Computed values

| Formula | Symmetry | measured | Theory | Result |
|---|---|---|---|---|
| KB2NbO6 | R-3 | - | r2SCAN meta-GGA | ε(0) 11.6 |
| Ag3PS4 | I-42m | Ag3PS4 (Pmn21): optical gap = 2.43 eV (at room temperature, by diffuse reflectance) | BEEF-vdW | computed minimum vertical band gap 1.385 eV |